Calculated properties

DFT (r2SCAN) gives Sc₄Ga₄Ti₇GeNb₄Sb₄O₄₈ in Cm a cell volume per atom of 11.0 Å3/atom.

DFT (r2SCAN) predicts that ZrNi₄Zn in F4̄3m has a cell volume per atom of 12.6 Å3/atom.

DFT (r2SCAN) gives Ni₃O₄ in Fd3̄m a cell volume per atom of 9.5 Å3/atom.

r²SCAN+rVV10 gives ZnSnP₂ in Pmc2₁ a cell volume per atom of 22.4 Å3/atom.

DFT (r2SCAN) predicts that Zn₈Si₁₈O₄₁(BO₃)₂ in C2 has a cell volume per atom of 13.9 Å3/atom.

DFT (r2SCAN) predicts that Th₂Ir₃Al in R3̄m has a cell volume per atom of 19.0 Å3/atom.

DFT-PBEsol gives K₂Au₃ in Immm a cell volume per atom of 26.4 Å3/atom. Measurements on K2Au3 (Immm) find a volume of 27.04 Å³/atom (diffraction).

DFT (r2SCAN) predicts that MnZn₃ in Pnma has a cell volume per atom of 14.1 Å3/atom. Measurements on MnZn3 (Pm-3m) find a volume of 14.38 Å³/atom (diffraction).

DFT (r2SCAN) predicts that NaMgBrCl₂ in Pnma has a cell volume per atom of 22.9 Å3/atom.

DFT (r2SCAN) predicts that Cu₃AlGeS₅ in P1 has a cell volume per atom of 18.3 Å3/atom.

DFT (r2SCAN) gives Li₄CoH₅ in I4/m a cell volume per atom of 7.4 Å3/atom.

DFT (r2SCAN) predicts that SrIrO₃ in Cmcm has a cell volume per atom of 12.3 Å3/atom.

r²SCAN+U predicts that Mn2FeO3 in C2/m has a cell volume per atom of 10.7 Å3/atom.

DFT (r2SCAN) predicts that BaTiSb in P4/nmm has a cell volume per atom of 34.8 Å3/atom.

DFT (r2SCAN) gives V₃BN in Pnma a cell volume per atom of 9.7 Å3/atom.

DFT (r2SCAN) gives BO in Immm a cell volume per atom of 12.0 Å3/atom.

r²SCAN+U gives BaCo2Mn2O8 in C2/m a cell volume per atom of 13.4 Å3/atom.

DFT-PBEsol predicts that Mg₈Ag₃In₃ in P4/mmm has a cell volume per atom of 20.6 Å3/atom.

DFT (r2SCAN) gives Pb₂TiSnO₆ in R3 a cell volume per atom of 13.0 Å3/atom.

r²SCAN+rVV10 gives InSn4Sb7 in P-3m1 a cell volume per atom of 29.0 Å3/atom.

r²SCAN+rVV10 gives K3InSn in Cmc21 a cell volume per atom of 41.7 Å3/atom.

DFT (r2SCAN) predicts that FeCo₄Al in C2/m has a cell volume per atom of 11.4 Å3/atom.

DFT (r2SCAN) predicts that cubic ZrV₂O₇ in Pa3̄ has a cell volume per atom of 17.7 Å3/atom.

r²SCAN+rVV10 predicts that AgBS₂ in I4̄2d has a cell volume per atom of 15.9 Å3/atom.

r²SCAN+rVV10 predicts that Rb₂CuTaTe₄ in Fddd has a cell volume per atom of 36.1 Å3/atom.

DFT (r2SCAN) gives ThNiPb in P6₃mc a cell volume per atom of 24.1 Å3/atom.

r²SCAN+U gives AlWO₄ in Cmmm a cell volume per atom of 9.9 Å3/atom. In the lab, AlWO4 (C2/m) shows a volume of 9.78 Å³/atom (diffraction).

r²SCAN+rVV10 predicts that HgCdAsBr in P2/m has a cell volume per atom of 29.3 Å3/atom.

r²SCAN+rVV10 gives Al₂HfS₄ in P3m1 a cell volume per atom of 22.3 Å3/atom.

DFT (r2SCAN) predicts that delta3-MoN has a cell volume per atom of 10.0 Å3/atom. Experiment gives it a volume of 10.01 Å³/atom (diffraction).

HSE06+D3 gives (Se₄)(SO₃F)₂ in C2/m a cell volume per atom of 17.6 Å3/atom.

DFT (r2SCAN) gives Zr3Se4 in Cmmm a cell volume per atom of 22.4 Å3/atom.